DFT results

We ran DFT-r2SCAN on InGa2TiP4 in P-42m (on the lattice of InGa2AlP4) and found that its net spin moment is 0.1 μB per atom. When MnMo7 in P4/mmm is calculated with DFT-r2SCAN, the net spin moment is 0.3 μB per atom. We ran DFT-HSE06 on MnSn in C2/m, No. 12 and found that its net spin moment is 2.1 μB per atom. When KCrF6 in R-3, No. 148 (++− spin pattern) is calculated with HISS, the net spin moment is 0.0 μB per atom. We ran DFT-PBEsol on NbCo3NiAg in R3m, No. 160 and found that its net spin moment is 0.4 μB per atom. When WTi5Al2 in P-4m2, No. 115 is calculated with DFT-HSE06, the net spin moment is 0.7 μB per atom. We ran DFT (LDA) on RuNiCoGa in F-43m, No. 216 and found that its net spin moment is 0.4 μB per atom. When Fe2CrCSn in P4/mmm (-2% biaxial strain in the (001) plane) is calculated with MGGAC, the net spin moment is 1.2 μB per atom. We ran MS-B86bl on Ba4Fe in Pm-3m and found that its net spin moment is 0.4 μB per atom. We ran rMS-RPBEl on WRuCo4 in F-43m, No. 216 and found that its net spin moment is 1.1 μB per atom. When CoRuNi2 in Pmm2, No. 25 (Pmm2 atomic arrangement) is calculated with DFT-PBEsol (remark: doubtful), the net spin moment is 0.5 μB per atom. When Ti3Pd2PtIn3 in P-62m, No. 189 ([0001] axis strained uniaxially by +3.6%) is calculated with v2-sregTM, the net spin moment is 0.1 μB per atom. We ran DFT-HSE06 on RbCoBiCl6 in P312, No. 149 (FM) and found that its net spin moment is 0.3 μB per atom. We ran DFT (LDA) on Fe13CoIr2 in P4/mmm, No. 123 and found that its net spin moment is 2.2 μB per atom. We ran DFT-r2SCAN on Ir3Co5 in Pmm2, No. 25 and found that its net spin moment is 1.3 μB per atom. We ran vdW-DF-C09 on BaIrGeO6 in P312, No. 149 (-1% equibiaxial strain in (0001)) and found that its net spin moment is 0.2 μB per atom. When Co4IrNiAl6 in P4mm, No. 99 is calculated with DFT-HSE06, the net spin moment is 0.2 μB per atom. When Sc2Fe3Ir in R-3m (spins parallel) is calculated with DFT-PBEsol, the net spin moment is 0.8 μB per atom. When Sc5Fe4Cu in P4/mmm, No. 123 is calculated with DFT-PBEsol, the net spin moment is 0.2 μB per atom. We ran vdW-DF-C09 on CaCrF6 in Fm-3m, No. 225 and found that its net spin moment is 0.2 μB per atom. When Mn3Co2Pt3Ni4 in P2/m (+1.12% shear strain between [100] and [010]) is calculated with vdW-DF2, the net spin moment is 1.3 μB per atom. We ran DFT-PBEsol on TiFePb in P63/mmc, No. 194 (remark: not the ground state; doubtful) and found that its net spin moment is 0.3 μB per atom. We ran BEEF-vdW on CoPt3 in P4/nmm and found that its net spin moment is 0.6 μB per atom. When Co0.25Pt0.75 (Pm-3m) is measured, the saturation moment per atom is 0.61 μB. We ran OFR2 on Mg4ZrTaFe2Rh8 in I4/mmm, No. 139 and found that its net spin moment is 0.6 μB per atom.